## orthorhombic BaTiO3
HSE06 hybrid DFT results
calculated E_g (direct): 4.167 eV
measured: BaTiO3 (tetragonal, P4mm): smallest direct gap = 3.05 eV (single crystal, 298 K, from k^2 extrapolation, optical absorption edge)

## Ba2GeO4 [I4/mmm], -1% uniaxial strain along [001]
HSE06 hybrid DFT results
strain averaged over the two transverse directions: 0.269 %

## ZrTiMo2S8 [Cm]
HSE06+D3(BJ) results
ΔH_f: -1.18 eV/atom

## chalcopyrite CuBSe2 [I-42d]
HSE06 hybrid DFT results
calculated E_g (direct): 2.424 eV

## CsRbP2F8 [C2], on the lattice of CsRbAs2F8
r2SCAN meta-GGA results
remark: without LO-TO splitting
highest phonon wavenumber at q = 0 (without LO–TO splitting): 796 1/cm

## Li2BaMg2Ge2 [R-3m]
r2SCAN meta-GGA results
ΔH_f: -0.51 eV/atom

## Co2FeGa [P4/mmm]
r2SCAN+rVV10 results
net magnetization: 1.28 μ_B/atom
measured: Co2FeGa (Fm-3m): saturation moment per atom = 1.292 μB

## HfSnPtSe5S [P1]
vdW-DF-cx results
remark: doubtful
average electron effective mass: 0.78 mₑ

## Y3Sc2InN6 [P3m1]
LDA (VWN) results
calculated band gap: 0.40 eV

## YNi4Sn [Cmmm]
PET-OMat-S (machine-learned potential) results
lowest optical-branch frequency at the BZ center (negative for an imaginary mode): 79.21 1/cm

## Ba2LaTaO6 [R-3], -3% biaxial strain in the (0001) plane
DFT (PBEsol) results
remark: without LO-TO splitting
highest phonon wavenumber at q = 0 (without LO–TO splitting): 803 1/cm

## Na2TaBiO6 [R3], +1.6% biaxial strain in the (10-10) plane
DFT-LDA results
calculated E_g (direct): 1.533 eV

## FeInAl2 [I4/mmm]
HSE06 hybrid DFT results
remark: doubtful
volume per atom: 16.8 Å^3/atom

## Cd5ZnSSe5 [R3]
DFT (PBEsol) results
Debye temperature from elastic constants: 197.3 K

## Ga7P3Bi2Sb2 [R3m]
r2SCAN meta-GGA results
volume per atom: 25.8 Å^3/atom

## CdZn4S2Te3 [Cm]
DD-PBE0 results
calculated band gap: 1.84 eV